Computed values

GGA-PBEsol gives an In-for-Cd substitution in CdFr2Te2 (space group No. 72) (1 in 6) (remark: doubtful: the moment doesn't fit the electron count, so bands are partly filled on this k-mesh) a theoretical largest spacing between adjacent energy levels near the Fermi level of 1.217 eV and a theoretical electronic gap between occupied and empty levels of 0.000 eV.
HSE predicts that Na substituting for Li in KLi2LuSb2 (space group P-3m1) (1 in 18) has a theoretical largest spacing between adjacent energy levels near the Fermi level of 1.081 eV and a theoretical electronic gap between occupied and empty levels of 1.081 eV.
HSE gives a Ga-for-W substitution in scheelite-type BaO4W (space group No. 88) (1 in 4) a theoretical largest spacing between adjacent energy levels near the Fermi level of 3.271 eV, a theoretical electronic gap between occupied and empty levels of 0.604 eV, a M_tot per cell of 3 Bohr magnetons and a largest single-site spin moment (m_max) of 0.649 Bohr magnetons.
r²SCAN gives a neutral Ga self-interstitial in Ga2SSe2 (space group No. 109) (50-atom cell) a theoretical largest spacing between adjacent energy levels near the Fermi level of 2.281 eV and a theoretical electronic gap between occupied and empty levels of 0.000 eV.
HSE gives CsClF2 (space group C2/m) a theoretical largest spacing between adjacent energy levels near the Fermi level of 5.574 eV and a theoretical electronic gap between occupied and empty levels of 5.574 eV.
HSE gives SrMoN3 (space group P1) a theoretical largest spacing between adjacent energy levels near the Fermi level of 1.432 eV and a theoretical electronic gap between occupied and empty levels of 1.432 eV.
AM05 gives a neutral Li interstitial in BrCsF2Sn (space group No. 8) (35-atom cell) a theoretical largest spacing between adjacent energy levels near the Fermi level of 2.020 eV and a theoretical electronic gap between occupied and empty levels of 0.635 eV.
In experiments on undoped TeZn (sphalerite, F-43m), the band gap is 2.25 eV (at Γ). PBEsol+D3(BJ) predicts that a S-for-Te substitution in TeZn (space group No. 216) (12.5% S) has a theoretical largest spacing between adjacent energy levels near the Fermi level of 0.737 eV and a theoretical electronic gap between occupied and empty levels of 0.737 eV.
In the lab, Sc0.2Al0.8N (wurtzite, P63mc) shows a band gap of 5.4 eV (film, optical absorption). GGA-PBEsol gives a Sr-for-Sc substitution in ordered Sc0.2Al0.8N (space group No. 119) (1 in 5) a theoretical largest spacing between adjacent energy levels near the Fermi level of 2.108 eV and a theoretical electronic gap between occupied and empty levels of 0.000 eV.
HSE gives Ga7PAs2Sb4 (space group Imm2) a theoretical largest spacing between adjacent energy levels near the Fermi level of 0.781 eV and a theoretical electronic gap between occupied and empty levels of 0.781 eV.
HSE gives a neutral vacancy on the Ag sublattice in AgC2K (space group No. 123) (32-atom cell) a theoretical largest spacing between adjacent energy levels near the Fermi level of 2.535 eV, a theoretical electronic gap between occupied and empty levels of 0.441 eV, a M_tot per cell of 1 Bohr magnetons and a largest single-site spin moment (m_max) of 0.168 Bohr magnetons.
In experiments on undoped Mg2O4Si (forsterite, Pnma), the band gap is 8.4 eV (single crystal). HLE17 predicts that a Te-for-Mg substitution (4-fold site) in Mg2O4Si (space group No. 36) (1 in 20) has a theoretical largest spacing between adjacent energy levels near the Fermi level of 2.879 eV and a theoretical electronic gap between occupied and empty levels of 2.879 eV.